Computed values

Within r²SCAN, intermetallic Y3Hg2Ga (P4/mmm) (with the lattice vectors of Y3Au2Ga) is found to have a lowest q = 0 optical phonon frequency ν_opt (minus sign if imaginary) of 55.36 1/cm.
TaNb3Au (Cmmm) was studied in GGA-PBEsol, where its formation enthalpy equals -0.1 eV atom⁻¹.
intermetallic BaCu2Al3 (P6/mmm) was studied in SCAN (remark: doubtful: it includes the strain energy of another functional's geometry), where its formation enthalpy equals -0.3 eV atom⁻¹.
In3BN3P (P3m1) was studied in HSE06, where its cell volume per atom equals 15 A^3/atom.
weberite-type La3TaO7 (+1% uniaxial deformation along [100]) was studied in GW (G0W0@r²SCAN), where its calculated electronic band gap equals 5.4 eV. In the lab, unstrained La3TaO7 (orthorhombic weberite, Cmcm) shows a band gap of 4.6 eV.
TiAs2O6F2 (P-3) was studied in evGW0@PBEsol, where its calculated electronic band gap equals 6.7 eV.
Within BLYP, intermetallic YAu4In (Cmmm) is found to have a cell volume per atom of 21 A^3/atom.
Within GGA-PBEsol, B2 KH ((001) in-plane biaxial strain of +2.4%) is found to have a cell volume per atom of 20 A^3/atom. When unstrained KH (Fm-3m) is measured, the volume is 23.15 Å³/atom (diffraction).
intermetallic Nb3FeRh2 (P4/mmm) was studied in HSE06 (remark: doubtful; without LO-TO splitting), where its maximum zone-center phonon frequency (no LO-TO splitting) equals 279 1/cm.
Mg2CdSc6Zn3 (Cmmm) was studied in GGA-PBEsol (remark: without LO-TO splitting), where its maximum zone-center phonon frequency (no LO-TO splitting) equals 263 1/cm.
intermetallic Rh3IrAl4 (P4/mmm) was studied in r²SCAN, where its cell volume per atom equals 13 A^3/atom.
Within GGA-PBEsol, Ti2ZrC3 (Immm) (on the lattice of Ti2VC3) is found to have an electrical resistivity at 300 K of 9 μΩ-cm.